DFT results

Compound, Space group, System, Method, Remark, Result, experiment
CoNiAs2, P-3m1, -, MACE-MPA-0 (machine-learned potential), -, volume 14.2 Å³ per atom, -
ZrTi5, P-6m2, "V substituting for Zr, 1 in 4", DFT-PBEsol, -, lattice constant a 2.922 Å; lattice constant c 14.03 Å; mean distance from the doped site to its 12 nearest neighbours 2.936 Å; change in volume per atom -2.154 %, -
rock-salt PbSe, Fm-3m, "As substituting for Se, 1 in 16", DFT (r2SCAN), -, lattice constant a 6.161 Å; mean distance from the doped site to its 6 nearest neighbours 3.010 Å; change in volume per atom -0.834 %, -
Be₂YNbSi₂, P-3m1, -, PET-OMat-S (machine-learned potential), -, lowest optical phonon at the zone centre (negative if imaginary) 169.5 cm⁻¹, -
TaWSe4, Pmmn, -, PBE+D3(BJ), doubtful, density of states within about 0.4 eV of the Fermi level 0.450 states/eV per atom, -
hawleyite (CdS), -, -, DFT-PBEsol, -, lattice constant a 5.820 Å; density 4.868 g/cm³; mean distance to the nearest neighbour 2.520 Å; mean distance from S to its 4 nearest neighbours 2.520 Å, "a = 5.825 Å (cubic, 300 K), density = 4.83 g/cm³ (cubic, 298 K)"
YRh2Si2, I4/mmm, "(100) surface, 8.0 Å film", PET-OMat-S (machine-learned potential), -, surface energy 1.84 J/m², -
buetschliite (K₂CaC₂O₆), -, "Ba_K defect, 1 out of 8", hybrid DFT (HSE06), -, calculated widest gap near the Fermi level 5.592 eV; calculated gap between filled and empty levels 0.000 eV; net spin moment of the cell 1 μB; largest spin moment on one atom 0.012 μB, -
TiTe₂, R3m, "2D sheet, 2-layer-thick film", rev-vdW-DF2, doubtful, electron affinity 5.43 eV, -
HfZrSi₂O₈, I-4m2, -, HSEsol, -, calculated widest gap near the Fermi level 6.411 eV; calculated gap between filled and empty levels 6.411 eV, -
Si2GeSn, Pmma, "(100) surface, 4.0 Å film, hydrogen-capped", DFT (LDA), -, ionization potential 4.80 eV, -
Zr₂Ni, I4/mcm, "(101) face, film thickness 8.0 Å", DFT-PBE, -, work function 3.51 eV, -
Mg₄S₃Te, Pm, "Bi_Te defect (site 2 of 2), 1 out of 4", DFT-PBE, -, calculated gap between filled and empty levels 0.000 eV, -
Cr₂AsSb, Pmn2₁, "(100) face, film thickness 7.3 Å", DFT (LDA), -, density of states within about 0.2 eV of the Fermi level 0.695 states/eV per atom; spin polarisation near the Fermi level 47.46 %; largest spin moment on one atom 3.489 μB, -
Sb₄S₃Te₃, C2/m, "2D sheet, 2-layer-thick film", PBE+D3(BJ), -, mean distance to the nearest neighbour 2.795 Å; height between the outermost atoms 16.80 Å; mean spacing of the layers 9.627 Å, -
beta-Ga₂O₃, -, "(100) face, film thickness 11.9 Å", PBE+D3, -, ionization potential 7.06 eV, -
beta-Sn₃N₄, P6₃/m, "(0001) face, film thickness 6.9 Å", HSEsol, -, electron affinity 5.49 eV, -
zinc-blende CdSe, F-43m, -, PET-OMAD-S (machine-learned potential), -, volume 28.1 Å³ per atom, CdSe (P63mc): volume = 28.05 Å³/atom (diffraction)
Li2MgTl, Fm-3m, -, optB86b-vdW, -, density of states within about 0.2 eV of the Fermi level 0.306 states/eV per atom; mean Fermi velocity 10.14 10⁵ m/s, -
Pb₅SnS₄Se₂, P1, "neutral v_Pb defect (site 4 of 5), relative to the pure elements, supercell of 36 atoms", optB86b-vdW, doubtful: it includes the strain energy of another functional's geometry, formation energy 1.72 eV, -
α-LiGaO₂, -, "(11-20) face, film thickness 7.2 Å", DFT-PBEsol, -, ionization potential 5.77 eV, -
Ti₂SiGe, C2/m, "(100) face, film thickness 6.5 Å", DFT (r2SCAN), -, work function 3.61 eV, -
TiTaSi₄, P2/c, "(010) face, film thickness 8.6 Å", DFT-PBEsol, -, surface energy 2.54 J/m², -
NiAgCu₄, Cm, -, DFT-PBE, -, lattice constant a 8.305 Å; lattice constant b 3.699 Å; lattice constant c 5.261 Å; density 9.097 g/cm³; mean distance to the nearest neighbour 2.563 Å; β of the conventional cell 108.2 °, -